compound  space group  case  theory  remark  result  experiment
AuAg$_{3}$Se$_{2}$  I4$_{1}$32, #214  substitutional Sb impurity at the Se site, substituted fraction x = 1/8  DFT-HSE06  -  calculated largest E$_{g}$ near the Fermi energy 0.371 eV; calculated ε(lowest unoccupied) − ε(highest occupied) 0.000 eV  undoped AuAg3Se2 (I4132): band gap 0.9 eV (powder, diffuse reflectance)
BiLi$_{2}$CsBr$_{6}$  R$\bar{3}$, #148  (11$\bar{2}$0) facet, 3.5 Å thick  DFT-PBEsol  -  VBM depth below vacuum 6.5 eV  -
MgRh2In  Fm-3m  Ag substituting for Rh, 1 in 16  PET-OMAD-S (machine-learned potential)  -  energy of substitution 0.6 eV  -
CsC$_{2}$N$_{2}$I$_{3}$  Pmmn, #59  substitutional P impurity at the N site, substituted fraction x = 1/8  DFT-HSE06  doubtful: it includes the strain energy of another functional's geometry  energy of substitution 1.6 eV  -
As2OS2  P1  neutral As vacancy (site 4 of 4), 30-atom cell  r²SCAN+D3(BJ)  -  average displacement of first-nearest-neighbor atoms away from the defect site -0.312 Å; largest displacement of a host atom 0.836 Å  -
Ca2Pd3Sb4  I4/mmm  -  DFT-r2SCAN  -  N(E) within ~0.4 eV of E$_{F}$ 0.380 states/eV per atom  -
plutonium tribromide  Cmcm, #63  2D form, thickness 1 layer  optPBE-vdW  doubtful  N(E) within ~0.2 eV of E$_{F}$ 1.662 states/eV per atom; spin polarization near E$_{F}$ 100 %  -
IrAsTe  P2$_{1}$/c, #14  -  DFT-r2SCAN  -  V/N 21 A^3/atom  -